## cubic AlPtTi6 in Pm-3, no. 200
DFT (PBEsol) results
mean atomic volume: 16 Å3/atom

## β-BeO
MS0 results
mean atomic volume: 7 Å3/atom
lab value: volume 6.97 Å³/atom (diffraction)